Simulation summary

Compound	Space group	Case	measured	Method	Result
Ba2Pd3In6	#189	-	-	r²SCAN	volume 26.2 Å^3/atom
C20H12N2O2	#2	-	volume = 9.65 Å³/atom (diffraction)	r²SCAN+rVV10	volume 9.2 Å^3/atom
RhCu2Sn4	#166	-	-	r²SCAN	DOS at EF with SOC 0.36 per eV per atom
Sc2TiZnC	#123	-	-	r²SCAN	mean Ti spin magnetic moment including the spin polarization it induces 0.47 μB
BaIn2P2	#194	-	-	r²SCAN+rVV10	average Bader charge of Ba 1.31 e; average Bader charge of In 0.63 e; average Bader charge of P -1.29 e
Rb2CuScCl6	#225	-	-	r²SCAN+rVV10	mean Bader atomic volume of rubidium 26.8 Å3; mean Bader atomic volume of copper 11.8 Å3; mean Bader atomic volume of scandium 9.6 Å3; mean Bader atomic volume of chlorine 28.6 Å3
Sc6C3P	#11	-	-	r²SCAN	EFG Vzz (P) -2.29 ×10²¹ V/m²; electric field gradient asymmetry η at the phosphorus nucleus 0.35
Tl3IF2	#11	-	-	r²SCAN+rVV10	hole effective mass mh* at 11° from the (001) normal 0.55 m0; m*h,b 0.99 m0; mh at 11° to [100] 1.3 m0
CsRbAuI	#160	-	-	r²SCAN+rVV10	ΔEf -0.93 eV atom⁻¹
K3MgNp2O9	#164	-	-	r²SCAN	calculated bandgap 0.00 eV
UTa2OS6Cl6	#2	-	-	r²SCAN+rVV10	mh* along a 32 m0
YIn2	Imma	-	-	r²SCAN	In–In nearest-neighbor distance 2.86 Å; minimum Y–In interatomic distance 3.28 Å
Y3Zn9Ga2	#71	-	-	r²SCAN	optical absorption per unit volume of a small spherical particle in water between 400 and 700 nm 16 μm²/μm³; optical absorption per unit volume of a small spherical particle in water between 700 and 1350 nm 4.7 μm²/μm³
Li4RaBi2	R-3m	-	-	r²SCAN shifted to the HSE06 gap + spin-orbit coupling	long-wavelength index of refraction 3.31; ε∞ 10.9; optical constant n at 589 nm 3.60; long-wavelength refractive-index anisotropy 0.253; Δn(589 nm) 0.293; direct absorption onset at α = 1 μm⁻¹ 0.70 eV
Ag2Au5Al3	#15	-	-	r²SCAN	DOS at the Fermi level 0.23 per eV per atom
Co2Pd8Pt	C2/m	-	-	HSE	calculated bandgap 0.00 eV
Bi3V16O32	#1	-	-	r²SCAN+U	net μ_spin (SOC) 22.87 μB per formula unit
zinc cyanamide (ZnCN2)	#122	-	-	r²SCAN	mean Bader atomic volume of zinc 11.3 Å3; mean Bader atomic volume of carbon 6.9 Å3; mean Bader atomic volume of nitrogen 17.0 Å3
LaIrAl4	Pmma	193Ir Mössbauer spectrum	-	r²SCAN	isomer shift at Ir nuclei with respect to a metallic Ir absorber 0.72 mm/s
BaMg3Ge2	#12	-	-	r²SCAN	resistivity × MFP, worst axis 94.3 ×10⁻¹⁶ Ω m²
BaVF5	#19	-	-	r²SCAN+U	average Bader charge of Ba 1.77 e; average Bader charge of V 2.10 e; average Bader charge of F -0.77 e
PtTeS	#12	-	-	r²SCAN+rVV10	CIELAB lightness L* 78; redness (a*) -1; CIELAB yellow-blue coordinate b* -3; chroma C* 3
La2TiAu3Al4	P-4m2	-	-	r²SCAN	ΔEf -0.69 eV atom⁻¹
Y4RhSeS2	#10	-	-	r²SCAN	minimum Y–Rh interatomic distance 2.75 Å; minimum Y–S interatomic distance 2.77 Å; minimum Y–Se interatomic distance 2.88 Å